Computed values

Calculations on Sb_Sn (next to 1 Ge and 3 Sn) in SnGe2 (space group Cm) (sublattice concentration 1/12) with DFT-r2SCAN yield a lattice parameter a of 15.73 Å, a cell length b of 4.228 Å, a cell length c of 10.05 Å, an average nearest-neighbor distance at the 4-coordinate dopant site of 2.773 Å and a volume change per atom of 0.380 %. With mBEEF, we obtain for Sb_Te (site 5 of 5) in Sn4Ge2STe5 (space group P3m1) (sublattice concentration 1/20) (remark: doubtful: it includes the strain energy of another functional's geometry) a substitution energy E_sub of 0.4 eV. Calculations on N substituting for P in chalcopyrite ZnSnP2 (space group I-42d) (1 in 16) with SG4 (remark: doubtful: it includes the strain energy of another functional's geometry) yield a substitution energy E_sub of 1.0 eV. With SevenNet-l3i5 (machine-learned potential), we obtain for Li substituting for Si (site 2 of 3) in Mg9Si5 (space group P63/m) (1 in 10) a substitution energy E_sub of 0.3 eV. Calculations on the (010) surface of Sc3Zn4Al2 (space group C2/m) (6.5 Å film) with DFT-HSE06 yield a calculated band gap of 0.0 eV. With DFT-r2SCAN, we obtain for PbGe3Si14C2 (space group Pm) an average distance between Ge and its 4 nearest neighbours of 2.323 Å and an average distance between Pb and its 4 nearest neighbours of 2.548 Å. With DFT-r2SCAN, we obtain for the (10-10) surface of Sr2Mg6Sn3 (space group P-62m) (14.9 Å slab) an average nearest-neighbor distance ⟨d_NN⟩ of 2.985 Å, an extent of the slab's atomic coordinates along the surface normal of 13.14 Å and a closest atom–atom distance of 2.823 Å. With DFT-r2SCAN, we obtain for Zr_Sn (6-fold site) in ordered SnGe0.5Si1.5N4 (space group R3m) (sublattice concentration 1/4) a calculated width of the largest electronic gap close to E_F of 1.820 eV and a calculated energy gap between occupied and unoccupied states of 1.820 eV. Calculations on wolframite-type ScTaO4 (space group P2/c) with HSE03 yield a calculated band gap of 5.6 eV. With r2SCAN+rVV10, we obtain for the (010) surface of Sc2Ag2SnS6 (space group C2/m) (16.7 Å film) an E_vac − E_CBM of 4.3 eV. Calculations on Ti2PtAl3 (space group P63/mmc) with DFT-HSE06 yield an electronic DOS in a window of about ±0.4 eV centered on the Fermi energy of 0.321 states/eV per atom, an electron spin polarization in an energy window around E_F of -9.15 % and a maximum atom-resolved spin moment of 1.229 μ_B. Calculations on neutral Vac_O (next to 3 Y and 1 Zr) in Y6ZrO12 (space group R-3) (38-atom host supercell, chemical potentials taken from the elemental phases) with DFT-r2SCAN yield a formation enthalpy of -0.4 eV. With DFT (LDA), we obtain for the (010) surface of TiNb2Mo3 (space group Cmm2) (9.0 Å slab) an electronic DOS in a window of about ±0.2 eV centered on the Fermi energy of 1.179 states/eV per atom. With r2SCAN+rVV10, we obtain for Hf_Ni in beta-NiMn (sublattice concentration 1/16) an electronic DOS in a window of about ±0.4 eV centered on the Fermi energy of 0.471 states/eV per atom, an electron spin polarization in an energy window around E_F of -29.57 %, a net magnetic moment of the simulation cell (spin only) of 72.73 μ_B and a maximum atom-resolved spin moment of 3.841 μ_B. Calculations on In6NP4As (space group R3) with r2SCAN+D3(BJ)-ATM (remark: doubtful: the gap is so narrow that the bands may be crossed or inverted) yield a calculated band gap of 0.1 eV. With TM, we obtain for hcp Ag (space group P63/mmc) an electronic DOS in a window of about ±0.4 eV centered on the Fermi energy of 0.290 states/eV per atom. Calculations on F_O (site 6 of 6) in Sr2H3B5O11 (space group C2) (sublattice concentration 1/22) with DFT-PBEsol yield a substitution energy E_sub of 3.7 eV. Calculations on ordered Hf0.5Zr0.5Se5 (space group Amm2) with HSE06+D3(BJ) yield an enthalpy of formation of -0.8 eV per atom. With DFT-r2SCAN, we obtain for neutral Vac_Au (10-fold site) in Au7AgGa2Sb2 (space group I4/mmm) (24-atom host supercell, chemical potentials taken from the elemental phases) a formation enthalpy of 0.6 eV. With DFT-PBEsol, we obtain for Pb_Sb in Au7AgIn2Sb2 (space group I4/mmm) (sublattice concentration 1/4) a lattice parameter a of 3.976 Å, a cell length c of 33.41 Å, an average nearest-neighbor distance at the 5-coordinate dopant site of 2.830 Å and a volume change per atom of 1.378 %. Calculations on Ta2WGe3Si3 (space group C2) with DFT-PBEsol yield an electronic DOS in a window of about ±0.4 eV centered on the Fermi energy of 0.307 states/eV per atom. With optB88-vdW, we obtain for the (11-20) surface of YScAu2Ga2 (space group P-3m1) (4.4 Å slab) an electronic DOS in a window of about ±0.2 eV centered on the Fermi energy of 1.006 states/eV per atom. With B1WC, we obtain for Ni_Ge in wurtzite-derived MgGeN2 (sublattice concentration 1/8) (remark: doubtful: the run may have ended in a false, metastable or unconverged electronic or spin state) a calculated width of the largest electronic gap close to E_F of 1.263 eV, a calculated energy gap between occupied and unoccupied states of 0.985 eV, a net magnetic moment of the simulation cell (spin only) of 2 μ_B and a maximum atom-resolved spin moment of 1.268 μ_B. Measurements on MgGeN2 (Pna21) find a band gap of 4.28 eV (film, optical transmittance). With DFT-r2SCAN, we obtain for neutral Vac_Sb in GaSb (space group P42/mnm) (32-site supercell) a calculated energy gap between occupied and unoccupied states of 0.000 eV.